Simulation summary

We ran PBEsol on LiMgPdSn-type AlCoFeTi and found that its computed least direct gap is 0.06 eV.
We ran GW (G0W0@r2SCAN) on GaRbSe2 in I-42d (start: r²SCAN) and found that its computed band gap is 3.21 eV.
When Be2Y2O5 in C2/c is calculated with r²SCAN, the bulk modulus is 163 GPa.
When GeSi2O6 in C2 is calculated with r²SCAN, the density is 3.21 g/cm³, the energy above competing phases is 29 meV/atom and the cohesive energy is 5.95 eV/atom.
When Rh3TaB in Pm-3m is calculated with r²SCAN, the largest atomic moment is 0.40 μB, the magnetisation is 0.00 T, the size of the spin polarisation at Fermi level is 0.0 % and the lead of parallel spins over the best other order is -4.2 meV per magnetic atom.
We ran HSEsol on CaLiCsTe2 in I-4m2 and found that its computed least direct gap is 3.49 eV and its density is 3.86 g/cm³.
When Mn4NiNa2Cl13 in C2/m is calculated with r2SCAN+U, the computed band gap is 0.05 eV.
We ran r²SCAN on Be16Co6V in Fd-3m (spin polarisation off) and found that its formation energy is 0.05 eV per atom.
We ran r2SCAN+U on LiCr2F6 in P42nm and found that its largest altermagnetic splitting is 0.04 eV, its mean altermagnetic splitting is 0.017 eV and its lead of the best altermagnetic order over the best other is 1.1 meV per magnetic atom.
When AuTeBr8 in P-1 is calculated with r2SCAN+D4, the net magnetic moment is 0.00 μB per atom.
When Cs5S2Cl in P21/c is calculated with HSE06, the computed least direct gap is 3.05 eV.
When Cs2NiAuO4 in C2/m is calculated with r2SCAN+U, the computed band gap is 1.52 eV.
When SnMgLi2Se4 in P2/m is calculated with HSE06, the computed least direct gap is 1.06 eV. When SnMgLi2Se4 (orthorhombic diamond-like, Pmn21) is measured, the band gap is 2.62 eV (powder, 300 K, UV-vis-NIR diffuse reflectance).
We ran PBE on AlLi3F6 in R3 and found that its volume is 9.8 Å³ per atom.
When Ni3NaO4 in Immm is calculated with r2SCAN+U, the density is 5.85 g/cm³, the energy above competing phases is 23 meV/atom and the states at Fermi level is 0.04 per eV per atom.
We ran r2SCAN+rVV10 on O3-type CrNaS2 (remark: the magnetic order is undecided) and found that its largest atomic moment is 2.81 μB, its magnetisation is 0.50 T and its lead of parallel spins over the best other order is -0.2 meV per magnetic atom. Measurements on it find an ordered moment of 2.48 μB (for Cr, powder neutron diffraction).